## tin(II) oxide (Pmn21), 2D form, 2-layer stack
optB86b-vdW results
computed smallest valence-to-conduction band gap at the same k-point: 2.360 eV
measured: bulk SnO (P4/nmm): smallest direct gap = 2.27 eV

## Na2MnCl4 (Pbam)
DFT-PBEsol results
max. atomic spin moment m_s: 4.325 Bohr magnetons

## iron(II) metasilicate(001) (C2/c), t_film = 9.9 Å
r2SCAN+rVV10 results
remark: doubtful: it includes the strain energy of another functional's geometry
specific surface energy: 1.6 J/m^2

## ScAlN2(010) (C2/m), t_film = 4.5 Å
DFT-PBEsol results
computed E_gap: 0.4 eV

## NbTi3O8 (P2/m), neutral vacancy on the oxygen sublattice (V_O) (site 3 of 4), 24 atoms per supercell, pure elements as reference
DFT-PBE results
formation energy E_f: 5.5 eV

## PrRu3C2 (P6/mmm)
DFT-r2SCAN results
net magnetization: 0.3 μB per atom

## rubidium fluoride, film, in (001) orientation,, about 11 Å thick, with silver in place of the outermost rubidium
DFT-HSE06 results
valence band maximum below the vacuum level: 7.7 eV

## wurtzite cadmium monosulfide(11-20), t_film = 6.2 Å
HSE06@PBE results
valence band maximum below the vacuum level: 6.7 eV
measured: CdS (P63mc): ionisation energy = 7.26 eV (photoemission)

## Li2TaNbO6 (R3)
DFT-PBE results
incompressibility: 113 GPa

## PbCdSSe(11-20) (R3m), t_film = 6.1 Å
DFT-PBEsol results
specific surface energy: 0.4 J/m^2

## YSc2InN4 (P2/m)
PET-MAD-S 1.6 (machine-learned potential) results
incompressibility: 176 GPa

## Nb4CN2 (I-4m2)
DFT-PBEsol results
density of states N(E) averaged over approximately E_F ± 0.2 eV: 0.466 states/eV per atom
Voigt–Reuss–Hill shear modulus: 158.2 GPa
Young's modulus E in the Hill approximation: 401.6 GPa
second-order elastic constant C11: 647.0 GPa
second-order elastic constant C12: 105.2 GPa
second-order elastic constant C13: 135.0 GPa

## Ti2Pt2GeSi(11-20) (R3m), t_film = 8.3 Å
AM05 results
electron affinity (EA): 3.8 eV

## Ta2Se(100) (P4/nmm), t_film = 6.7 Å
DFT-r2SCAN results
work function φ: 4.0 eV

## strontium titanium trioxide (R3m)
DFT-PBE results
atomic volume: 12 Å³ per atom
measured: SrTiO3 (Pm-3m): volume = 11.91 Å³/atom (diffraction)

## titanium (Cmmm), substitutional hafnium dopant (Hf_Ti) (14-fold site), +3% equibiaxial strain parallel to (10-10), Hf doping level 8.33%
PW91 results
density of states N(E) averaged over approximately E_F ± 0.4 eV: 1.213 states/eV per atom

## Ge3Si3N8 (Pm)
DFT-PBEsol results
average bond length from Ge to its 4 closest atoms: 1.829 Å

## CuPt-ordered Ga2AsSb, germanium incorporated on the arsenic sublattice (Ge_As), substitution level 1/7
DFT-PBE results
ΔE_sub: 0.8 eV

## Zr4Al2CN (P-3m1), boron incorporated on the carbon sublattice (B_C), substitution level 1/4
DFT-PBEsol results
ΔE_sub: 1.3 eV

## alpha-Ga2O3 (R-3c), (0001) surface, 9.0 Å film
PBE+D3 results
valence band maximum below the vacuum level: 7.0 eV

## Ga6P3Sb2As (C2), (100) surface, 6.1 Å film
r2SCAN+SOC results
remark: doubtful: it includes the strain energy of another functional's geometry
specific surface energy: 0.7 J/m^2

## Ta2AsP (Imm2), niobium incorporated on the tantalum sublattice (Nb_Ta) (next to 2 As and 4 P), Nb doping level: 10%
DFT-PBEsol results
density of states N(E) averaged over approximately E_F ± 0.4 eV: 0.194 states/eV per atom

## K2PdAs2(100) (Cmcm), t_film = 9.9 Å
DFT-PBE results
computed E_gap: 0.0 eV

## delta-titanium(II) hydride(110), t_film = 7.7 Å
DFT-PBEsol results
specific surface energy: 1.9 J/m^2

## Hf6TaC7 (C2/m)
MS2 results
remark: doubtful: it includes the strain energy of another functional's geometry
formation enthalpy: -0.9 eV/atom

## NdMn6Ge6 (P6/mmm)
DFT-PBE results
net magnetization: 1.1 μB per atom

## Ge3N4 (I-43d), Sb substituting for Ge, 1 in 12
DFT-PBEsol results
remark: doubtful
net spin magnetisation per cell: 0.478 Bohr magnetons
max. atomic spin moment m_s: 0.053 Bohr magnetons

## GeHf2O6 (C222)
revTPSS results
computed largest E_g near the Fermi energy: 4.687 eV
computed electronic gap between occupied and empty levels: 4.687 eV

## TiNbN2(11-20) (P-6m2), t_film = 7.4 Å
PW91 results
work function φ: 3.4 eV

## WMoSi4 (C2/m)
DFT-PBE results
density of states N(E) averaged over approximately E_F ± 0.2 eV: 0.085 states/eV per atom

## Ge2Sb2Se2Te2S (Cm)
DFT-PBE results
atomic volume: 30 Å³ per atom

## MnFeNi (Pmmm), (110) surface, 4.0 Å film
DFT-r2SCAN results
net magnetization: 2.4 μB per atom